DFT results

At the PBEsol level, FeAl (iron monoaluminide) (Cmcm) shows a volume of 12.4 Å3/atom. In experiments on FeAl (Pm-3m), the volume is 12.32 Å³/atom (diffraction).

At the r²SCAN level, ordered Al0.25In0.75P0.5As0.25Sb0.25 (P1) shows a volume of 27.0 Å3/atom.

At the HSE06 level, SrPdF6 (Fm-3m) shows a volume of 19.9 Å3/atom.

At the PBEsol level, Ca3STe2 (I4/mmm) shows a volume of 28.3 Å3/atom.

According to PBEsol, rhombohedral LaFeO3 (R-3c) (remark: doubtful) has a volume of 11.2 Å3/atom. Measurements on LaFeO3 (Pnma) find a volume of 12.10 Å³/atom (50 K, diffraction).

According to HSE06, AgAl2AsSe2 (I-4m2) has a volume of 24.2 Å3/atom.

According to r2SCAN+D3(BJ), ordered InSbS1.5Se1.5 (R3m) (ε_biax = +1% in the (0001) plane) has a volume of 25.1 Å3/atom.

At the HSE06 level, Sr2YAgSe4 (P2/m) shows a volume of 27.3 Å3/atom.

At the HSE06 level, CaAl2O4 (monocalcium aluminate) (P2_1/m) (ε_biax = -1.6% in the (001) plane) shows a volume of 10.1 Å3/atom. As measured, unstrained CaAl2O4 (P21/c) has a volume of 12.76 Å³/atom (diffraction).

According to TM, La3Zn2Sn2 (Immm) has a volume of 27.6 Å3/atom.

At the r2SCAN+rVV10 level, PtSnSeS2 (C2/m) shows a volume of 24.6 Å3/atom.

According to OFR2, W2SiC (Imm2) has a volume of 12.7 Å3/atom.